Experimentally, MnO2 (P42/mnm) has a band gap of 0.26 eV (powder). When MnO2 (manganese dioxide) (Pbcn) is calculated with r2SCAN+U+rVV10, the theoretical band gap E_g is 1.21 eV. When UAuSb2 (P4/nmm) is calculated with r²SCAN, the crystal density is 11.39 g/cc, the formation energy with respect to competing phases is -3 meV/atom, the cohesive energy (E_coh) is 3.99 eV/atom and the density of states at the Fermi energy is 0.50 per eV per atom. When Cs3Sn2HO3 (P-3m1) is calculated with vdW-DF3-opt2, the crystal density is 4.46 g/cc and the formation energy with respect to competing phases is 115 meV/atom. When Eu(OH)3 (europium hydroxide) (P-1) is calculated with the Hubbard-I limit (on PBEsol, with multiplets scaled to measurement), the energy to transfer an electron from the filled bands into the 4f shell is 3.63 eV and the lanthanide valence in the Hubbard-I approximation is 3. When HgTeS3 (Pnma) is calculated with HSE, the theoretical band gap E_g is 0.86 eV. When CaCu3Sn4O12 (Im-3) is calculated with r²SCAN, the maximum local magnetic moment is 0.67 Bohr magnetons, the saturation magnetization is 0.16 T and the ferromagnetic stabilization energy relative to the lowest competing magnetic order is 1 meV per magnetic atom. We ran G₀W₀@r2SCAN, before the exciton on YHBr2 (P63/mmc) and found that its theoretical QP gap E_g (G₀W₀, no e–h interaction) is 5.58 eV. When KCuMn2F6 (R32) is calculated with HSE, the theoretical band gap E_g is 3.21 eV. When ThO2 (Fm-3m) is measured, the shear modulus is 100 GPa (fluorite) and the Young's modulus is 240 GPa (ceramic, 99.5% pure, not fully dense (9.25 g/cm3)). We ran r²SCAN on fluorite thorium dioxide and found that its shear elastic modulus is 94 GPa and its Young modulus is 244 GPa. When In3Hf4Ta3O20 (P-1) is calculated with r2SCANh, the heat of formation is -3.07 eV/atom. When Ca2Rh3As (R-3m) is calculated with PBEsol with the coupling to phonons, the γ is 10.57 mJ/(mol K²). We ran r²SCAN on Cs2NaGaH6 (Fm-3m) and found that its crystal density is 3.84 g/cc, its formation energy with respect to competing phases is 57 meV/atom and its cohesive energy (E_coh) is 2.15 eV/atom. We ran r2SCAN+U on Ca4Fe2O7 (C2/m) and found that its crystal density is 3.87 g/cc. We ran GGA-PBE on WN2 (tungsten dinitride) (P-3m1) and found that its theoretical smallest valence-to-conduction band separation at the same k-point is 0.43 eV. As measured, FePO4 (P3121) has a volume of 13.94 Å³/atom (diffraction). We ran HSE on iron phosphate-II and found that its average volume per atom is 10.9 Å³ per atom. We ran r²SCAN on Rb2Y8Se9 (R-3m) and found that its heat of formation is -1.89 eV/atom. We ran r2SCAN+D4 on TaNbTe4 (P-3m1) and found that its crystal density is 7.85 g/cc and its formation energy with respect to competing phases is 34 meV/atom. We ran GGA-PBE on Hf7Ni6Sn7 (Amm2) and found that its theoretical band gap E_g is 0.00 eV. Experiment gives CrCl3 (phase not stated) a Curie temperature of 13 K (monolayer). When rhombohedral chromium(III) chloride (transition: Curie) is calculated with r2SCAN+rVV10 fit to orders, Monte Carlo, the Curie point from a fit to magnetic orderings is 26 K. We ran r²SCAN on AgAsSeS (Cc) and found that its net spin moment is 0.00 μB per atom. When orthorhombic beryllium silicon nitride is calculated with DD-RSH-CAM, the theoretical DD-RSH-CAM E_g(min. direct) − E_g(fundamental) is 0.17 eV. When Nd3Zn3Ge4 (I-43d) is calculated with r2SCAN+rVV10 (remark: 4f moments left out), the net spin moment is 0.00 μB per atom. When ZnInON (P3m1) is calculated with r²SCAN, the crystal density is 6.28 g/cc, the formation energy with respect to competing phases is 60 meV/atom and the cohesive energy (E_coh) is 3.68 eV/atom. We ran r2SCAN+rVV10 on CsCuHg2Se3 (Ama2) and found that its crystal density is 6.98 g/cc, its formation energy with respect to competing phases is 29 meV/atom, its cohesive energy (E_coh) is 2.60 eV/atom and its density of states at the Fermi energy is 0.02 per eV per atom. We ran r2SCAN+U+V (U and V by linear response) on RuVF6 (P-1) (element: V) and found that its r2SCAN+U+V max. site moment is 1.54 Bohr magnetons. When Cs2LiCeI6 (Fm-3m) is calculated with r2SCAN+U, the theoretical band gap E_g is 2.08 eV. We ran r2SCAN+rVV10 on K2GdAlSe4 (I-42m) and found that its theoretical band gap E_g is 2.53 eV. When Tm2Pt (Pnma) is calculated with GGA-PBE, the crystal density is 12.26 g/cc, the formation energy with respect to competing phases is -44 meV/atom and the density of states at the Fermi energy is 0.87 per eV per atom. Measurements on CsSbF6 (R-3) find a volume of 18.62 Å³/atom (diffraction). When CsSbF6 (F-43m) is calculated with PBE0, the average volume per atom is 26.3 Å³ per atom. When Co3AsO6 (R3) is calculated with r2SCAN+U, the average volume per atom is 9.6 Å³ per atom. When Ho4OsCd3 (Im-3m) is calculated with r²SCAN, the average volume per atom is 23.2 Å³ per atom. We ran r2SCAN+U on UO3 (P6/mmm) and found that its net spin moment is 0.00 μB per atom.